First-principles data

[r2SCAN0] galena (PbS), biaxially strained by +1% in the (111) plane: calculated smallest direct gap = 1.661 eV, energy relative to the unstrained cell = 1.219 meV/atom, mean in-plane stress, positive in tension = 0.854 GPa; vs lab value: unstrained PbS (rocksalt, Fm-3m): smallest direct gap 0.41 eV (300 K, direct)
[r²SCAN] Co2NiSi6 (#164): lattice constant a = 3.760 Å, lattice constant c = 9.263 Å, density = 5.052 g/cm³, mean distance to the nearest neighbour = 2.284 Å
[r²SCAN] Sc6Ga2O (#225): volume = 18.5 Å³/atom
[optB88-vdW] LaB2C2 (#127): density of states within about 0.2 eV of the Fermi level = 0.204 states/eV per atom
[r²SCAN] Sn4Te5 (#87): elastic constant C33 = 77.44 GPa, elastic constant C44 = 9.35 GPa, Poisson's ratio (Hill average) = 0.325, longitudinal speed of sound in a polycrystal = 2.945 km/s, transverse speed of sound in a polycrystal = 1.501 km/s, elastic Debye temperature = 156.1 K
[WC] rhombohedral NaN3: volume = 15.0 Å³/atom
[PET-OMat-S (machine-learned potential)] LaSrMgIn (#216): longitudinal speed of sound in a polycrystal = 3.430 km/s, transverse speed of sound in a polycrystal = 1.920 km/s, elastic Debye temperature = 199.1 K
[WC] LiTiPdGa (#216): formation energy = -0.60 eV/atom
[r²SCAN] Mg5S3Se2 (Cm): volume = 24.1 Å³/atom
[r²SCAN] LaCu3Ge (#8) (remark: doubtful: it includes the strain energy of another functional's geometry): formation energy = -0.35 eV/atom
[SevenNet-l3i5 (machine-learned potential)] HfZr2 (#191), biaxially strained by -1% in the (0001) plane (remark: without LO-TO splitting): highest zone-center phonon frequency = 162 cm-1
[HSE06+BSE] Mg2OS (#59), ε_biax = +1.6% in the (001) plane, all other strains zero: refractive index at 589 nm with excitons = 2.288
[r²SCAN] TiB (Pnma): lattice constant a = 6.111 Å, lattice constant b = 3.049 Å, lattice constant c = 4.562 Å, density = 4.585 g/cm³, mean distance to the nearest neighbour = 2.081 Å; vs lab value: a = 6.12, b = 3.06, c = 4.56 Å (diffraction, on the paper's own axes), density 4.565 g/cm³ (X-ray density)
[BLYP] Cd2HgZnTe4 (P3m1): formation energy = -0.44 eV/atom
[GGA-PBEsol] TiO2 (Pmmn): volume = 11.6 Å³/atom; vs lab value: TiO2 (P42/mnm): volume 10.39 Å³/atom (300 K, diffraction)
[MACE-MPA-0 (machine-learned potential)] Sr2IrCd (#8), biaxially strained by +0.75% in the (001) plane: volume = 36.8 Å³/atom